Relaxed structures from a DFT study of interstitial Ti in In2O3 (Ia-3)

They can include metastable forms and reference structures, such as a clean host or a free molecule. Learned potentials proposed many of the starting structures, and made any amorphous part.

A periodic cell (In32O48Ti, charge +3, net moment 1 μB), relaxed in DD-RSH-CAM with forces of up to 0.15 eV/Å left:
81
Lattice="0 0 -10.1568 0 10.1568 0 10.1568 0 0" pbc="T T T"
O 3.39 1.336 -9.158
O 6.473 3.726 -9.186
O 1.4 6.427 -9.167
O 8.691 8.724 -9.183
Ti 1.176 1.173 -8.984
O 1.361 9.355 -8.85
O 6.429 0.999 -8.766
O 9.375 1.306 -8.801
O 1 3.413 -8.827
O 3.742 4.131 -8.762
O 6.062 6.487 -8.811
O 4.125 8.735 -8.792
O 8.817 5.989 -8.75
In 5.069 2.568 -7.945
In 10.115 7.551 -7.947
In 2.216 5.069 -7.599
In 7.247 5.082 -7.613
In 7.963 10.155 -7.611
In 3.067 10.029 -7.474
In 5.124 7.582 -7.258
In 10.035 2.688 -7.095
O 1.339 0.998 -6.756
O 3.737 6.042 -6.498
O 9.2 8.758 -6.464
O 6.443 9.194 -6.501
O 4.136 1.401 -6.422
O 6.044 3.666 -6.426
O 8.761 4.177 -6.427
O 0.978 6.474 -6.438
O 6.502 6.428 -6.05
O 8.734 1.372 -6.043
O 1.402 3.741 -6.029
O 3.738 8.758 -5.985
In 2.566 2.215 -5.094
In 5.088 5.088 -5.075
In 2.55 7.245 -5.082
In 7.617 7.964 -5.086
In 5.122 10.154 -5.054
In 10.147 10.15 -5.101
In 7.583 2.905 -5.04
In 10.155 5.109 -5.042
O 1.414 8.816 -4.176
O 6.487 1.352 -4.102
O 3.665 3.737 -4.121
O 8.729 6.427 -4.116
O 3.724 0.977 -3.69
O 0.996 1.4 -3.737
O 9.193 3.663 -3.721
O 6.427 4.112 -3.662
O 1.353 6.061 -3.676
O 4.113 6.501 -3.736
O 6.047 8.729 -3.737
O 8.81 9.191 -3.676
In 10.142 7.58 -2.959
In 5.079 2.55 -2.919
In 2.905 5.123 -2.581
In 2.216 10.114 -2.612
In 7.204 10.141 -2.584
In 7.964 5.078 -2.547
In 10.156 2.552 -2.201
In 5.077 7.616 -2.2
O 8.718 0.982 -1.469
O 4.175 3.736 -1.403
O 1.37 4.122 -1.431
O 6.426 6.047 -1.434
O 9.191 6.486 -1.354
O 0.98 8.691 -1.442
O 3.7 9.2 -1.404
O 5.982 1.412 -1.348
O 8.757 3.7 -0.964
O 3.663 6.443 -0.97
O 6.488 8.809 -0.973
O 1.31 1.356 -0.808
In 9.803 9.803 -0.363
In 7.541 2.221 -0.057
In 2.684 3.066 -0.132
In 5.108 5.122 -0.008
In 10.151 5.062 -0.016
In 7.581 7.204 -0.022
In 2.552 7.962 -0.007
In 5.064 10.143 -0.012

A periodic cell (In32O48Ti, charge +2, net moment 2 μB), relaxed in DD-RSH-CAM with forces of up to 0.31 eV/Å left:
81
Lattice="0 0 -10.1568 0 10.1568 0 10.1568 0 0" pbc="T T T"
O 3.396 1.329 -9.162
O 6.478 3.728 -9.185
O 1.404 6.423 -9.162
O 8.687 8.722 -9.177
Ti 1.166 1.165 -8.999
O 1.356 9.355 -8.852
O 6.424 1 -8.76
O 9.357 1.308 -8.807
O 1 3.395 -8.833
O 3.745 4.131 -8.759
O 6.062 6.487 -8.811
O 4.122 8.732 -8.791
O 8.817 5.986 -8.748
In 5.07 2.566 -7.943
In 10.115 7.551 -7.944
In 2.22 5.07 -7.596
In 7.248 5.08 -7.612
In 7.96 10.155 -7.611
In 3.062 10.032 -7.476
In 5.124 7.582 -7.258
In 10.033 2.686 -7.1
O 1.331 1 -6.766
O 3.74 6.043 -6.496
O 9.198 8.756 -6.459
O 6.44 9.193 -6.497
O 4.132 1.403 -6.418
O 6.044 3.666 -6.423
O 8.762 4.176 -6.429
O 0.978 6.477 -6.434
O 6.503 6.427 -6.05
O 8.732 1.371 -6.041
O 1.404 3.744 -6.031
O 3.735 8.761 -5.986
In 2.567 2.219 -5.093
In 5.09 5.089 -5.073
In 2.551 7.247 -5.082
In 7.618 7.964 -5.084
In 5.12 10.155 -5.054
In 10.148 10.15 -5.1
In 7.583 2.904 -5.039
In 10.155 5.109 -5.043
O 1.415 8.817 -4.176
O 6.488 1.351 -4.101
O 3.667 3.739 -4.119
O 8.729 6.425 -4.115
O 3.729 0.977 -3.685
O 1 1.403 -3.739
O 9.194 3.665 -3.723
O 6.428 4.112 -3.66
O 1.352 6.062 -3.675
O 4.113 6.502 -3.735
O 6.047 8.729 -3.737
O 8.812 9.191 -3.67
In 10.143 7.579 -2.958
In 5.081 2.55 -2.915
In 2.905 5.123 -2.58
In 2.219 10.115 -2.611
In 7.205 10.142 -2.583
In 7.964 5.078 -2.545
In -0.001 2.552 -2.203
In 5.079 7.617 -2.199
O 8.723 0.985 -1.475
O 4.177 3.734 -1.401
O 1.372 4.122 -1.431
O 6.426 6.047 -1.434
O 9.192 6.493 -1.35
O 0.986 8.687 -1.44
O 3.704 9.197 -1.406
O 5.987 1.414 -1.346
O 8.757 3.704 -0.966
O 3.666 6.44 -0.969
O 6.494 8.812 -0.971
O 1.312 1.356 -0.807
In 9.791 9.79 -0.371
In 2.688 3.063 -0.13
In 7.551 2.219 -0.048
In 5.109 5.119 -0.008
In 10.151 5.062 -0.015
In 7.58 7.204 -0.02
In 2.552 7.959 -0.007
In 5.063 10.147 -0.012

A periodic cell (In32O48Ti, charge +4), relaxed in r2SCAN with forces of up to 0.10 eV/Å left:
81
Lattice="0 0 -10.1568 0 10.1568 0 10.1568 0 0" pbc="T T T"
In 5.068 10.133 -10.155
O 6.474 3.737 -9.185
O 1.4 6.433 -9.162
O 8.675 8.708 -9.154
O 3.35 1.345 -9.13
Ti 1.167 1.175 -8.991
O 9.436 1.245 -8.855
O 1.31 9.437 -8.913
O 6.438 1.001 -8.764
O 1.038 3.329 -8.815
O 6.053 6.512 -8.812
O 4.087 8.731 -8.794
O 3.751 4.144 -8.744
O 8.825 5.948 -8.747
In 5.073 2.576 -7.93
In 10.077 7.512 -7.919
In 2.235 5.074 -7.585
In 7.236 5.083 -7.608
In 7.951 10.14 -7.619
In 3.067 10.03 -7.449
In 5.12 7.584 -7.253
In 10.031 2.716 -7.09
O 1.347 1.036 -6.822
O 3.755 6.043 -6.502
O 6.429 9.198 -6.516
O 4.143 1.418 -6.411
O 6.042 3.66 -6.409
O 8.762 4.202 -6.428
O 0.979 6.474 -6.426
O 9.21 8.755 -6.447
O 8.733 1.368 -6.077
O 1.421 3.753 -6.019
O 6.522 6.425 -6.044
O 3.734 8.763 -5.962
In 5.134 0.003 -5.055
In 10.131 0.007 -5.093
In 2.578 2.233 -5.089
In 5.103 5.103 -5.06
In 2.556 7.236 -5.079
In 7.617 7.96 -5.08
In 7.584 2.91 -5.043
In 0.004 5.108 -5.028
O 1.415 8.824 -4.213
O 6.513 1.35 -4.11
O 3.661 3.755 -4.12
O 8.715 6.419 -4.116
O 3.737 0.978 -3.688
O 1.001 1.399 -3.727
O 9.199 3.646 -3.733
O 4.12 6.521 -3.737
O 6.047 8.715 -3.744
O 6.426 4.119 -3.642
O 1.351 6.053 -3.649
O 8.819 9.207 -3.645
In 10.142 7.578 -2.971
In 5.084 2.555 -2.927
In 2.911 5.12 -2.578
In 2.244 10.077 -2.65
In 7.191 10.141 -2.584
In 7.96 5.083 -2.546
In 10.142 2.544 -2.211
In 5.083 7.618 -2.202
O 8.711 1.007 -1.487
O 1.008 8.675 -1.453
O 4.203 3.735 -1.402
O 1.369 4.085 -1.428
O 6.419 6.047 -1.448
O 3.716 9.209 -1.407
O 5.95 1.416 -1.34
O 9.208 6.517 -1.344
O 8.757 3.715 -0.953
O 3.646 6.429 -0.964
O 6.517 8.819 -0.954
O 1.251 1.309 -0.726
In 9.744 9.742 -0.418
In 7.513 2.243 -0.087
In 2.72 3.065 -0.134
In 0.008 5.071 -0.032
In 5.108 5.134 -0.003
In 7.578 7.191 -0.021
In 2.544 7.952 -0.021
